DyPdSn (Pnma): theory against experiment

### Volume
| source | value | notes |
|---|---|---|
| expt. | 21.63 Å³/atom | diffraction |
| PBE | 22.3 Å³/atom | calculated |
| r2SCAN | 21.89 Å³/atom | calculated |